Compound	Space group	System	Functional	Remark	Calculated Eg [eV]	experiment
zinc-blende BeSe	F-43m	-1.5% uniaxial strain along [111]	GW (G0W0@PBE)	-	3.61	unstrained BeSe (F-43m): band gap = 4.2 eV
trigonal SrAlSiH	P3m1	ε_biax = -2.25% in the (0001) plane	PBE0@PBE	-	1.77	unstrained SrAlSiH (P3m1): band gap = 0.63 eV (powder, optical absorption)
perovskite KMgF3	Pm-3m	-	GW (G0W0@PBEsol)	-	11.44	-
rhombohedral Ba₂N	R3̄m	ε_biax = +2.4% in the (0001) plane	PBE	-	0.00	unstrained Ba2N (R-3m): band gap = 0 eV (metallic, no gap)
rhombohedral GaBP₂	R3m	uniaxial strain ε = +1.5% along [112̄0]	PBEsol	-	0.22	-
tetragonal YGaN₂	P4̄m2	-3% equibiaxial strain in (001), other strain components zero	PBE	-	0.54	-
rhombohedral CdGeN₂	R3m	-	LDA	-	0.00	-
tetragonal Al₄PAsSb₂	I4̄2m	-	HSE06@PBE	-	1.26	-
rock-salt BaSe	Fm-3m	-0.5% uniaxial strain along [110]	GW (G0W0@PBE)	-	3.08	unstrained BaSe (NaCl type, Fm-3m): band gap = 3.42 eV (single crystal, 2 K, indirect, X conduction band to Γ valence band)
β-cristobalite SiO₂	I4̄2d	-	AM05	-	5.89	SiO2 (phase not stated): band gap = 9.1 eV (298 K)
hexagonal LiBaAs	P6̄m2	at 0.5 GPa	LDA	-	0.55	-
wurtzite BP	-	-	GW (G0W0@LDA)	-	1.81	BP (phase not stated): band gap = 2.1 eV (indirect, approximate)
Mg2Si	Fm-3m	-0.75% uniaxial strain along [110]	PBEsol	doubtful: the gap is so narrow that the bands may be crossed or inverted	0.07	unstrained Mg2Si (cubic, Fm-3m): band gap = 0.77 eV
trigonal InGaAlN₃	P3m1	ε_biax = -1.6% in the (0001) plane	LDA	-	0.82	-
trigonal Ga₃P₂As	P3m1	using the In₃P₂As cell parameters	r²SCAN	-	0.00	-
otavite (CdCO₃)	R3̄c	uniaxial strain ε = +1.5% along [0001]	rev-vdW-DF2	-	2.82	-
rock-salt AgCl	Fm3̄m	initially in the B1 phase	GW (G0W0@PBE)	-	2.30	band gap = 3.3 eV (face-centred cubic)
trigonal AgAl	P3m1	-	r²SCAN	-	0.00	-
tetragonal TaWSi₄	P4/mmm	-	PBEsol	-	0.00	-
perovskite CsCaF₃	-	-	HSE06@PBE	-	9.25	-
cubic CdAl₂S₄	Fd3̄m	using the ZnAl₂S₄ cell parameters	HSE06@PBE	-	3.54	unstrained CdAl2S4 (I-4): band gap = 3.94 eV (single crystal, 85 K, transmittance and reflectance)
Cu2O	Pn-3m	-	GW (G0W0@LDA)	-	1.40	band gap = 2.2 eV (cuprite)
trigonal YAlNAs	P3m1	-	PW91	-	1.71	-
rock-salt TlCl	Fm-3m	-	PBE0	-	3.57	TlCl (cubic, Pm-3m): band gap = 3.2 eV
NiAs-type IrSn	P6₃/mmc	ε_biax = +1.6% in the (0001) plane	r²SCAN	-	0.00	-
C	Fd-3m	at 4 GPa	non-SCC DFTB (tight binding)	-	7.82	C (diamond, Fd-3m) at ambient pressure: band gap = 5.45 eV (298 K)
tetragonal ordered Hg₀.₅Zn₀.₅Te	P4̄m2	-	WC	doubtful: the gap is so narrow that the bands may be crossed or inverted	0.02	-
trigonal InGaSbP₃	P3m1	using the InGaAlP₃ cell parameters	HSE03	-	0.00	-
vacancy-ordered double perovskite Rb₂PdBr₆	-	-	PBEsol	-	0.41	-
tetragonal Hf₂Au	I4/mmm	ε_biax = +2.4% in the (001) plane	PBEsol	-	0.00	-
trigonal SiC	P3m1	-	PBE0@PBE	-	3.29	SiC (phase not stated): band gap = 3.2 eV
fluorite-type SrCl₂	Fm3̄m	ε_biax = +2% in the (001) plane	GW (G0W0@LDA)	-	7.49	unstrained SrCl2 (Fm-3m): band gap = 7.5 eV (Cl K and L2)